Computed values

* Ga3PAsSb in P3m1, (11-20) surface, 4.1 Å film: SevenNet-0 (machine-learned potential) surface energy per unit area 0.37 J/m2
* ClF<sub>3</sub> (chlorine trifluoride) in Cmc2<sub>1</sub>: PET-MAD-S 1.6+D3(BJ) (machine-learned potential) cell volume per atom 14.5 A^3/atom [expt.: ClF3 (P21/c): volume 16.09 Å³/atom (diffraction)]
* InAuTe<sub>2</sub> in R3m, Br dopant on a Te site (next to 3 Au and 1 In), substitution level 1/14: r²SCAN substitution energy 0.12 eV
* MoReS4 in Pm, sheet, 2 layers: r2SCAN+rVV10 workfunction 4.55 eV